| formula | space group | system | theory | remark | result | experiment |
|---|---|---|---|---|---|---|
| α-cristobalite SiO2 | - | strained +4.5% in shear between [001] and [100] | PBE+D3(BJ) | - | calculated lowest direct band-gap energy E_dir 6.282 eV | unstrained SiO2 (P42/mnm): optical gap = 8.75 eV (single crystal, 290 K, optical absorption threshold) |
| Fe2ReOsO8 | P21/m, no. 11 | - | PBE+U | - | formation energy per atom -1.71 eV/atom | - |
| PtSe2 | - | sheet, -1.5% biaxial strain in its plane | GGA-PBEsol | without LO-TO splitting | ω_max(Γ) 232 1/cm | - |
| GeSi2N4 | Pm, no. 6 | uniaxial strain ∥ [001]: -1% | GGA-PBE | - | reciprocal of the direction-averaged inverse hole effective mass 1.155 m0; energy relative to the unstrained structure 0.970 meV per atom; σ (uniaxial, tension positive) -2.615 GPa | - |
| KCaZrNbO6 | F-43m, no. 216 | - | HSE | - | calculated VBM–CBM gap 3.82 eV | - |
| TiO2 | P42/nmc, no. 137 | - | WC | - | calculated VBM–CBM gap 2.49 eV | TiO2 (phase not stated): band gap = 3.2 eV |
| CdI2-type NiO2 | - | -1% (0001) biaxial strain | PBE+D3(BJ) | - | a-axis lattice constant 2.790 angstrom; unit-cell edge length c 4.429 angstrom; mass density 5.044 g cm⁻³; nearest-neighbor distance averaged over all atoms 1.873 angstrom; shortest Ni–X distance (X in the first shell) 1.873 angstrom; longest Ni bond length in the first coordination shell 1.873 angstrom | - |
| VCrB7C | Pm, no. 6 | - | GGA-PBEsol | - | mean atomic volume 7.3 Å³/atom | - |
| LiFeF4 | P21/c, no. 14 | - | PBE+U | - | magnetic moment per atom 0.00 μ_B/atom | - |
| CoS2O5 | C2/c, no. 15 | - | PBE+U | - | magnetic moment per atom 0.00 μ_B/atom | - |
| ScNi2 | Fd-3m, no. 227 | (001) biaxial strain, ε_∥ = +1%, ε_⊥ = 0 | GGA-PBEsol | - | nearest-neighbor distance averaged over all atoms 2.557 angstrom; shortest Ni–X distance (X in the first shell) 2.421 angstrom; longest Ni bond length in the first coordination shell 2.433 angstrom | - |
| Mg3PbF8 | Cmmm, no. 65 | - | PET-MAD-S 1.6 (machine-learned potential) | - | mean atomic volume 11.7 Å³/atom | - |
| In2Al5 | C2/m | -0.5% biaxial strain in the (100) plane | DFT-LDA | - | a-axis lattice constant 9.003 angstrom; lattice parameter b 2.950 angstrom; unit-cell edge length c 9.914 angstrom; mass density 4.618 g cm⁻³; nearest-neighbor distance averaged over all atoms 2.786 angstrom; shortest Al–X distance (X in the first shell) 2.730 angstrom | - |
| ordered Cd0.5Hg0.5Se0.5Te0.5 | P3m1, no. 156 | - | r²SCAN | - | elastic modulus C44 10.40 GPa; Hill-averaged Poisson ratio 0.369; aggregate compressional wave velocity V_P 3.021 km s⁻¹; transverse elastic wave velocity in the polycrystal 1.377 km s⁻¹; Debye temperature Θ_D from the average sound velocity 145.2 K | - |
| Gd3Ir4As4 | I-43m, no. 217 | - | PBE+U | - | a-axis lattice constant 7.696 angstrom | - |
| GeHf2O6 | C222 | - | vdW-DF-C09 | - | mean atomic volume 21.6 Å³/atom | - |
| ordered Hf0.25Ti0.75O2 | C2/m, no. 12 | +1% (100) biaxial strain | GGA-PBE | doubtful | conduction-band effective mass 0.92 m0 | - |
| EuReC4 | Pbam, no. 55 | - | PBE+U | - | magnetic moment per atom 0.00 μ_B/atom | - |
| wurtzite InP | - | - | SevenNet-l3i5 (machine-learned potential) | - | lowest zone-centre optic mode frequency (negative when imaginary) 69.70 1/cm | - |
| WSnS4 | P3m1 | - | rVV10 | - | mass density 5.613 g cm⁻³; nearest-neighbor distance averaged over all atoms 2.527 angstrom; a-axis lattice constant 3.527 angstrom; unit-cell edge length c 11.83 angstrom; average distance from the S site to its 3 nearest neighbors 2.527 angstrom | - |
| Cu2NF | P-4m2, no. 115 | - | PW91 | - | near-Fermi-level density of states (DOS, window half-width ≈ 0.2 eV) 0.323 states/eV per atom; Fermi velocity averaged over the Fermi surface 3.529 10⁵ m/s | - |
| VTaC2 | R-3m | - | GGA-PBEsol | - | near-Fermi-level density of states (DOS, window half-width ≈ 0.2 eV) 0.400 states/eV per atom; Fermi velocity averaged over the Fermi surface 5.008 10⁵ m/s | - |
| ordered Hf0.25Ti0.75Si2 | C222, no. 21 | -1.2% (001) biaxial strain | PET-MAD-S 1.6 (machine-learned potential) | - | energy relative to the unstrained structure 5.110 meV per atom; avg. in-plane stress (+ = tension) -4.862 GPa | - |
| InGa4N5 | I-4m2 | - | PET-OMAD-S+D3(BJ) (machine-learned potential) | - | K_0 176 GPa | - |